DFT results

## Mo₂InGaO₆ in Pm
optPBE-vdW results
electronic DOS in a window of about ±0.4 eV centered on the Fermi energy: 0.336 states/eV per atom
maximum local spin moment: 1.949 μ_B

## MgCdZn2Se4 in Amm2
MACE-MPA-0 (machine-learned potential) results
remark: without LO-TO splitting
highest Γ-point phonon frequency: 270 cm⁻¹

## Ti₂NAs in R3m
PBEsol results
frequency of the lowest Γ-point optical mode (negative values denote imaginary frequencies): 201.4 cm⁻¹
300 K lattice-scattering resistivity in the basal plane: 20.66 μΩ·cm
phonon-limited electrical resistivity ρ_c at 300 K: 21.45 μΩ·cm
electron-phonon interaction constant lambda: 0.151
electron mean free path λ (300 K): 16.70 nm

## LiS₂ in P2₁/c
PBEsol results
V/N: 19.1 Å³/atom

## InAl3As3Sb in P3m1
B3LYP results
computed electronic band gap: 1.46 eV

## hexagonal gadolinia, under biaxial strain of -3.6% in the (101̄0) plane, other dimensions fixed
rigid-ion Morse (force field) results
remark: without LO-TO splitting
highest Γ-point phonon frequency: 541 cm⁻¹
experiment: unstrained Gd2O3 (Ia-3): highest zone-centre phonon = 569 cm⁻¹ (powder, Raman)

## PbGe₅ in P3m1
LDA results
C33: 126.8 GPa
C44: 36.09 GPa
Poisson's ratio (Voigt–Reuss–Hill average): 0.236
longitudinal wave velocity of the polycrystalline aggregate: 4.165 km s⁻¹
transverse sound velocity v_t of the polycrystalline aggregate: 2.448 km s⁻¹
elastic Debye temperature θ_D: 279.0 K

## aluminum niobate in I4₁md, strained +1.5% in shear between [001] and [100]
MACE-MPA-0 (machine-learned potential) results
remark: without LO-TO splitting
highest Γ-point phonon frequency: 809 cm⁻¹

## TaIrTiAl in F-43m
PBEsol results
remark: not the ground state
C12: 163.3 GPa
C44: 112.2 GPa
maximum local spin moment: 1.395 μ_B
Poisson's ratio (Voigt–Reuss–Hill average): 0.318
longitudinal wave velocity of the polycrystalline aggregate: 5.034 km s⁻¹
transverse sound velocity v_t of the polycrystalline aggregate: 2.601 km s⁻¹

## MoSnPtS6 in Cm
r²SCAN results
electronic DOS in a window of about ±0.2 eV centered on the Fermi energy: 0.293 states/eV per atom

## Sc₂Co₃Ga in R3̄m, pressurized to 2.5 GPa
r²SCAN+SOC results
V/N: 13.6 Å³/atom

## ZrAgSn in F4̄3m
PBEsol results
frequency of the lowest Γ-point optical mode (negative values denote imaginary frequencies): 151.3 cm⁻¹